Simulation summary

gamma-NaFeO2 was studied in r²SCAN+U, where its volume per atom equals 13.9 Å³/atom. Experiment gives NaFeO2 (Pna21) a volume of 13.60 Å³/atom (diffraction). Within PBE+U, CuCrO2 (R-3m) is found to have a volume per atom of 11.4 Å³/atom. Experiment gives it a volume of 10.91 Å³/atom (diffraction). Within DFT (r2SCAN), LaMn2Si2 (I4/mmm) is found to have a volume per atom of 18.5 Å³/atom. In the lab, it shows a volume of 17.96 Å³/atom (diffraction). Within DFT (r2SCAN), Ca2NBr (R-3m) is found to have a volume per atom of 20.3 Å³/atom. YMnSi (P4/nmm) was studied in DFT (r2SCAN), where its volume per atom equals 19.3 Å³/atom. SrGeO4H2 (I-42d) was studied in DFT (r2SCAN), where its volume per atom equals 11.3 Å³/atom. CsFe2AsS (I4mm) was studied in DFT (r2SCAN), where its volume per atom equals 23.2 Å³/atom. Within DFT (r2SCAN), zb-MnAs is found to have a volume per atom of 23.4 Å³/atom. When MnAs (Pnma) is measured, the volume is 16.73 Å³/atom (diffraction). Sr2Co2O5 (Ima2) was studied in DFT (r2SCAN), where its volume per atom equals 13.0 Å³/atom. Experimentally, it has a volume of 13.36 Å³/atom (diffraction). Within r²SCAN+U, AgFeO2 (I-42d) is found to have a volume per atom of 13.9 Å³/atom. In experiments on AgFeO2 (R-3m), the volume is 12.39 Å³/atom (diffraction). Within DFT (r2SCAN), ScNi4Al (P-6m2) is found to have a volume per atom of 13.1 Å³/atom. KCoO2 (P4/nmm) was studied in DFT (r2SCAN), where its volume per atom equals 14.2 Å³/atom. When it is measured, the volume is 14.36 Å³/atom (diffraction). Within r²SCAN+U, MnCr2Cl6 (P42/mmc) is found to have a volume per atom of 29.6 Å³/atom. Mn5FeZn2C2 (P4/mmm) was studied in DFT (r2SCAN), where its volume per atom equals 12.3 Å³/atom. Within DFT-PBE, LaMnSbO (P4/nmm) is found to have a volume per atom of 21.3 Å³/atom. Mg2NiCo2Se5 (I-4m2) was studied in DFT (r2SCAN), where its volume per atom equals 22.9 Å³/atom.